{"formula": "orthorhombic VTaO5", "sg": "No. 25", "case": "fixed TaNbO5 cell", "xc": "PBEsol", "computed band gap [eV]": 0.71}
{"formula": "trigonal InAlAs2", "sg": "No. 164", "case": "under 3 GPa pressure", "xc": "rVV10", "N(E) within ~0.2 eV of EF [states/eV per atom]": 0.454}
{"formula": "orthorhombic CdSn2MgS4", "sg": "No. 65", "case": "under 6 GPa pressure", "xc": "r²SCAN", "distance from tin to the furthest atom in its first coordination sphere [angstrom]": 2.724, "ΔV/V0 [%]": -7.497}
{"formula": "TiW", "sg": "Cmmm", "xc": "PET-MAD-S 1.6 (machine-learned potential)", "volume [Å^3/atom]": 16.1}
{"formula": "MgFeBO4", "sg": "Pnma", "xc": "PBE+U", "volume [Å^3/atom]": 9.9}
{"formula": "InGaSSe", "sg": "P3m1", "xc": "PBE+D3(BJ)", "volume [Å^3/atom]": 25.2}
{"formula": "monoclinic MoWO6", "sg": "No. 4", "case": "biaxial ε∥ = +0.8%, (001) plane", "xc": "PBEsol", "computed band gap [eV]": 1.19}
{"formula": "orthorhombic HfSi2O6", "sg": "No. 21", "case": "under 12 GPa pressure", "xc": "PBE", "a [angstrom]": 5.060, "unit cell dimension b [angstrom]": 9.148, "c-axis lattice parameter [angstrom]": 5.873, "mass density [g cm⁻³]": 4.039, "mean nearest-neighbor separation [angstrom]": 1.629, "min. Si–1NN distance [angstrom]": 1.583}
{"formula": "Sr6GaN5", "sg": "P63/mcm", "xc": "r2SCAN+D3(BJ)", "formation energy from the elements [eV/atom]": -0.83}
{"formula": "chalcostibite-type CuSbSe2", "case": "biaxial ε∥ = -2.4%, (010) plane", "xc": "PET-MAD-S 1.6 (machine-learned potential)", "elastic strain energy [meV per atom]": 5.875, "mean in-plane normal stress in the tension-positive convention [GPa]": -1.655}
{"formula": "Cd2SnGeAs4", "sg": "P1", "xc": "LAK", "N(E) within ~0.4 eV of EF [states/eV per atom]": 0.116}
{"formula": "L10 NiPt", "sg": "P4/mmm", "xc": "r²SCAN", "magnetic moment [μ_B/atom]": 0.63, "observed": "Ni0.5Pt0.5 (alloy, Fm-3m): saturation moment per atom = 0.22 μB (average moment per atom)"}
{"formula": "rhombohedral NiAgAsBr", "sg": "No. 160", "case": "under 4.5 GPa pressure", "xc": "PBEsol", "N(E) within ~0.2 eV of EF [states/eV per atom]": 0.609, "mean Fermi velocity ⟨vF⟩ [10⁵ m/s]": 3.498}
{"formula": "orthorhombic AgMo", "sg": "No. 65", "case": "uniaxial strain ∥ [001]: -1%", "xc": "LAK", "remark": "doubtful", "mean Fermi velocity ⟨vF⟩ [10⁵ m/s]": 5.268}
{"formula": "orthorhombic Al4CoIr", "sg": "No. 65", "xc": "MACE-MPA-0 (machine-learned potential)", "lowest optical phonon frequency at Γ (imaginary shown as negative) [cm-1]": 95.15}
{"formula": "hexagonal InNi2", "sg": "No. 194", "xc": "PBEsol", "formation energy from the elements [eV/atom]": -0.06}
{"formula": "trigonal Zn2HgCdS4", "sg": "No. 156", "case": "biaxial ε∥ = -2%, (0001) plane", "xc": "r²SCAN", "hole effective mass mh* harmonically averaged over directions [m₀]": 0.373}
{"formula": "B2 RuSi", "case": "biaxial ε∥ = +2%, (001) plane", "xc": "PBE+SOC", "computed band gap [eV]": 0.00, "observed": "unstrained RuSi (P213): band gap = 0.26 eV (electrical transport)"}
{"formula": "orthorhombic TaScSn2O6", "sg": "No. 25", "xc": "r2SCAN+rVV10", "mass density [g cm⁻³]": 6.818, "mean nearest-neighbor separation [angstrom]": 2.001, "a [angstrom]": 3.945, "unit cell dimension b [angstrom]": 8.023, "c-axis lattice parameter [angstrom]": 4.304, "mean distance between the scandium site and the 5 closest atoms [angstrom]": 2.062}
{"formula": "Ti8CN3", "sg": "P2/m", "case": "+1.5% uniaxial strain along [010]", "xc": "r²SCAN", "a [angstrom]": 4.950, "unit cell dimension b [angstrom]": 3.101, "c-axis lattice parameter [angstrom]": 9.879, "mass density [g cm⁻³]": 4.785, "mean nearest-neighbor separation [angstrom]": 2.076, "min. C–1NN distance [angstrom]": 2.095}
{"formula": "rhombohedral Al4C3", "xc": "PBE", "volume [Å^3/atom]": 11.7, "observed": "volume = 11.42 Å³/atom (diffraction)"}
{"formula": "B3N2P", "sg": "Imm2", "xc": "PBE", "formation energy from the elements [eV/atom]": -0.51}
{"formula": "tetragonal Pb4ZnSe5", "sg": "No. 119", "xc": "PET-OMAD-S (machine-learned potential)", "volume [Å^3/atom]": 34.3}
{"formula": "tetragonal Au2ClBr", "sg": "No. 109", "case": "-3.6% (001) biaxial strain, out-of-plane dimension fixed", "xc": "PBE0@PBE", "computed minimum direct band gap [eV]": 3.301}